Simulation summary

At the r²SCANh level, chalcopyrite GeMgP$_{2}$ (remark: without LO-TO splitting) shows a highest Γ-point phonon frequency of 395 cm⁻¹.
At the r²SCANh level, AgGaGeSe$_{4}$ in I-4, tetragonal (remark: without LO-TO splitting) shows a highest Γ-point phonon frequency of 281 cm⁻¹.
At the r²SCAN level, CuMnO2 in C2/m (remark: without LO-TO splitting) shows a highest Γ-point phonon frequency of 683 cm⁻¹. Experiment gives CuMnO2 (C2/m) a highest zone-centre phonon of 688.7 cm⁻¹ (powder, Raman scattering).
At the r²SCAN+U level, Gd$_{2}$Mo$_{4}$O$_{15}$ in P-1, triclinic (remark: without LO-TO splitting) shows a highest Γ-point phonon frequency of 1024 cm⁻¹.
According to r²SCANh, nordenskiöldine (B$_{2}$CaO$_{6}$Sn) (remark: without LO-TO splitting) has a highest Γ-point phonon frequency of 1258 cm⁻¹.
According to HSE06, NaTaN2 in R-3m (remark: without LO-TO splitting) has a highest Γ-point phonon frequency of 689 cm⁻¹.
According to r²SCAN, O$_{8}$Ta$_{2}$Zn$_{3}$ in C2/c, monoclinic (remark: without LO-TO splitting) has a highest Γ-point phonon frequency of 823 cm⁻¹.
At the r²SCANh level, InKO$_{2}$ in R-3m, rhombohedral (remark: without LO-TO splitting) shows a highest Γ-point phonon frequency of 500 cm⁻¹.
According to r²SCAN+U, Ca$_{3}$Na$_{5}$O$_{10}$Sb$_{2}$ in P1, triclinic (remark: without LO-TO splitting) has a highest Γ-point phonon frequency of 607 cm⁻¹.
According to r²SCANh, pyroxene-type BiGaO$_{3}$ (remark: without LO-TO splitting) has a highest Γ-point phonon frequency of 758 cm⁻¹.
According to HSE06, AlBBaO$_{4}$ in Cm, monoclinic (remark: without LO-TO splitting) has a highest Γ-point phonon frequency of 1001 cm⁻¹.
According to r²SCANh, Se$_{2}$TeZn$_{3}$ in Cc, monoclinic (remark: without LO-TO splitting) has a highest Γ-point phonon frequency of 218 cm⁻¹.